- NiCu2Sn4(0001) surface in R-3m, No. 166, 8.8 Å thick layer: r²SCAN+rVV10 surface energy σ 0.98 J m-2
- ScZr2Co, (100) surface slab, ca. 9 Å thick, in the ordered crystal's own setting, outermost Co sites occupied by Ir: LDA near-Fermi-level density of states (DOS, window half-width ≈ 0.2 eV) 1.328 states/eV per atom, maximum atom-resolved spin moment 0.000 Bohr magnetons
- TiMo8 in I4/mmm, No. 139, neutral Ti-on-Mo antisite defect (next to 6 Mo and 2 Ti), Ti-rich limit, 27-atom supercell: rev-vdW-DF2 (remark: doubtful: it includes the strain energy of another functional's geometry) ΔEf -0.38 eV
- Ti8Al3 in C2/m, No. 12: r2SCAN unit-cell parameter a 9.375 Å, lattice parameter b 3.915 Å, lattice parameter c 10.23 Å
- MnIr2Al3 in P4/mmm, No. 123, Ge-on-Al substitution (8-fold site), 1 in every 12 substituted: PBEsol (remark: doubtful: it relaxed to a cell whose proportions differ from the given one's by over 8%) near-Fermi-level density of states (DOS, window half-width ≈ 0.4 eV) 0.430 states/eV per atom, spin polarization near the Fermi level -61.40 %, total magnetic moment per cell 5.333 Bohr magnetons, maximum atom-resolved spin moment 1.408 Bohr magnetons
- ZrTi5C6 in C2/m, (010) surface, 4.6 Å film: PET-MAD-S 1.6 (machine-learned potential) surface energy σ 4.00 J m-2
- NiCuAl2 in Fm-3m, No. 225: HISS near-Fermi-level density of states (DOS, window half-width ≈ 0.2 eV) 0.165 states/eV per atom, average vF 14.17 10⁵ m/s
- Ag2SnTe3 in Cc, As substituting for Te (site 3 of 3), 1 in 18: PBEsol energy of substitution 0.78 eV
- Cd4Hg3ZnS8 in Pm, neutral S vacancy (site 7 of 8), 32-atom cell: r²SCAN+SOC calculated widest band gap in the vicinity of the Fermi level 1.376 eV, calculated ε(lowest unoccupied) − ε(highest occupied) 1.376 eV
- ordered ScP0.25As0.25Sb0.5 in P2/m, No. 10, neutral As-on-P antisite defect, cell size N_atoms = 32: r2SCAN average nearest-neighbor outward relaxation at the defect site 0.041 Å, displacement d_max of the most displaced host atom 0.043 Å
- Pt3Ag4 in R3, No. 146, neutral interstitial N, cell size N_atoms = 28: LDA near-Fermi-level density of states (DOS, window half-width ≈ 0.4 eV) 0.533 states/eV per atom
- Cu3VS2Te2 in Cmm2: HSE06 calculated band-gap energy 1.31 eV
- SrMgCu2Ga2(11-20) surface in P-3m1, No. 164, 4.3 Å thick layer: PBEsol work function φ 3.74 eV
- ScVO3(0001) surface in R-3, No. 148, 9.3 Å thick layer: r2SCAN near-Fermi-level density of states (DOS, window half-width ≈ 0.2 eV) 0.382 states/eV per atom, spin polarization near the Fermi level 100 %, maximum atom-resolved spin moment 1.753 Bohr magnetons
- stannite-type Cu2ZnSiTe4, Ca-on-Cu substitution, 1 in every 8 substituted: r2SCAN unit-cell parameter a 6.064 Å, lattice parameter c 12.10 Å, average bond length at the dopant site (4 nearest neighbors) 2.949 Å, relative variation of the volume per atom 4.622 %
- Nb2Ru2Au in P4/mbm, Ni substituting for Au, 1 in 6: PBEsol near-Fermi-level density of states (DOS, window half-width ≈ 0.4 eV) 0.679 states/eV per atom
- SrSnS2 in Cm, (010) surface, 8.8 Å film: HSE06 electron affinity (EA) 2.42 eV
- Na2LiCoH6(11-20) surface in P-3m1, No. 164, 7.5 Å thick layer: r²SCAN+rVV10 surface energy σ 0.54 J m-2
- CoPd(0001) surface in R-3m, No. 166, 8.4 Å thick layer: PBEsol magnetic moment per atom 1.04 μB per atom
- ordered Sn0.5Ge0.5Te in Cm, No. 8: r2SCAN calculated widest band gap in the vicinity of the Fermi level 0.376 eV, calculated ε(lowest unoccupied) − ε(highest occupied) 0.376 eV
- ScGaAl6N8 in Pm, neutral N vacancy (site 2 of 8), 32-atom cell: revPBE0 (remark: doubtful: the run may have ended in a false, metastable or unconverged electronic or spin state) calculated widest band gap in the vicinity of the Fermi level 1.593 eV, calculated ε(lowest unoccupied) − ε(highest occupied) 0.000 eV, total magnetic moment per cell 0.500 Bohr magnetons, maximum atom-resolved spin moment 0.116 Bohr magnetons
- KLaS2 in R-3m, No. 166: HSE06 calculated band-gap energy 3.53 eV [lab value: KLaS2 (R-3m): band gap 3.82 eV (doped, band edge in photoluminescence excitation)]
- YFeCrSi2(100) surface in I-4m2, No. 119, 7.7 Å thick layer: PBEsol near-Fermi-level density of states (DOS, window half-width ≈ 0.2 eV) 0.704 states/eV per atom, spin polarization near the Fermi level -9.64 %, maximum atom-resolved spin moment 2.433 Bohr magnetons
- MnCr2TeO8 in Cmmm, No. 65, neutral vacancy on the O sublattice (next to 2 Cr and 1 Te), cell size N_atoms = 24: BLYP (remark: not the ground state) near-Fermi-level density of states (DOS, window half-width ≈ 0.4 eV) 0.374 states/eV per atom, spin polarization near the Fermi level 27.75 %, total magnetic moment per cell 16.32 Bohr magnetons, maximum atom-resolved spin moment 2.636 Bohr magnetons
- ordered CdSe0.5Te0.5(100) surface in P4/nmm, No. 129, 4.2 Å thick layer: sX-LDA (remark: doubtful: this k-mesh is coarse for a metal) electron affinity (EA) 4.23 eV
- Ti2Rh2CoCuAl2 in P-4m2, No. 115, Ga-on-Al substitution, 1 in every 8 substituted: r2SCAN near-Fermi-level density of states (DOS, window half-width ≈ 0.4 eV) 0.494 states/eV per atom, spin polarization near the Fermi level 32.50 %, total magnetic moment per cell 5.577 Bohr magnetons, maximum atom-resolved spin moment 1.428 Bohr magnetons
- TiSi2C3(11-20) surface in P3m1, No. 156, 4.7 Å thick layer: LDA work function φ 4.57 eV
- 2H-TaSe2, Gd-on-Ta substitution, 1 in every 8 substituted: rVV10+SOC near-Fermi-level density of states (DOS, window half-width ≈ 0.4 eV) 0.553 states/eV per atom, total magnetic moment per cell 7.004 Bohr magnetons, maximum atom-resolved spin moment 6.725 Bohr magnetons, maximum absolute m_orb over all atomic sites 0.027 Bohr magnetons
- GeSiC(110) surface in I4_1md, No. 109, 5.9 Å thick layer: PBEsol surface energy σ 1.77 J m-2
- La4BiAsSe2 in P2/m, No. 10, neutral Bi self-interstitial, supercell size: 32 atoms, reference: pure elements: HSE06 (remark: doubtful: it includes the strain energy of another functional's geometry) ΔEf 3.00 eV
- Sc2PdCu2(101) surface in I4/mmm, No. 139, 9.6 Å thick layer: v2-sregTM near-Fermi-level density of states (DOS, window half-width ≈ 0.2 eV) 0.696 states/eV per atom
- ordered Si0.5Ge0.5(001) surface in P4_122, No. 91, 6.9 Å layer with hydrogen surface passivation: PBEsol centre-to-centre vertical distance between the film's highest and lowest atoms other than hydrogen 5.380 Å, closest contact distance among atoms other than hydrogen 2.338 Å